stannous fluoride (SnF2) (P21) / a learned potential, on a structure that the potential relaxed and DFT didn't / MLIP-relaxed volume (no DFT relaxation) 19.36 Å³/atom / ΔEf with both energy and relaxation from an ML potential instead of DFT -2.347 eV/atom / MLP-predicted formation energy with respect to competing phases for a structure relaxed by the MLP only, without DFT 20 meV/atom [experiment: SnF2 (C2/c): formation enthalpy = -648.5 kJ/mol (298.15 K); SnF2 (P212121): volume = 18.11 Å³/atom (diffraction)]
potassium borohydride (KBH4) (R3m) / r2SCAN / static εr 3.7
potassium bismuth sulfide (KBiS2) (C2/c) / G₀W₀@r2SCAN (with r2SCAN's spin-orbit coupling added) / calculated direct QP gap (G₀W₀+SOC) 2.15 eV / lowest direct bandgap relative to the fundamental bandgap (one-shot GW with spin-orbit interaction) 0.00 eV
ScRhGe (P-62m) / r2SCAN / density 7.44 g/cm^3 / energy relative to the most stable decomposition products -64 meV/atom / cohesive energy 5.50 eV/atom / electronic DOS g(EF) 0.34 per eV per atom
PdPbSb (F-43m) / r2SCAN / density 9.72 g/cm^3 / cohesive energy 3.38 eV/atom / electronic DOS g(EF) 0.72 per eV per atom
YCH (C2/m) / linear response in r2SCAN / EPC constant λ 0.48
Rb2Ge2O5 (R32) / r2SCAN+rVV10 / formation enthalpy -1.93 eV/atom
MgIn (P4/mmm) / PBEsol / PBEsol (∂P/∂T)_V at 300 K 3.45 MPa/K
ordered Cs0.5Na0.5Co2As2 (P4/mmm) / r2SCAN / current spin polarisation (positive for majority spin) 0.0 % / minimum plasma frequency over all directions 1.25 eV / free-carrier plasma frequency along the direction where it is highest 3.68 eV / ρ × λ 23.9 10⁻¹⁶ Ω m² / resistivity times electron mean free path along the axis where the product is smallest 16.8 10⁻¹⁶ Ω m² / resistivity times electron mean free path along the axis where the product is largest 152.3 10⁻¹⁶ Ω m²
Ca2Pd2Cu (Immm) / phonons alone in r2SCAN, at 300 K / r2SCAN electron mean free path at 300 K 22.1 nm
KMgP (P4/nmm) / r2SCAN+rVV10 with independent particles and HSE06's gap, where absorption reaches 1 per μm (remark: by direct transitions alone, 0.09 eV above the indirect gap) / photon energy at which the absorption coefficient reaches 1 μm⁻¹ 2.66 eV
RbAsSe2 (P-1) / r2SCAN+rVV10 / mean atomic volume 32.6 Å³/atom [experiment: RbAsSe2 (C2/c): volume = 32.94 Å³/atom (diffraction)]